When VMgO3 (Cmmm) is measured, the volume is 13.88 Å³/atom (diffraction).
Q: What does r²SCAN give for orthorhombic VMgO<sub>3</sub> in #63?
A: The volume is 13.9 Å³ per atom.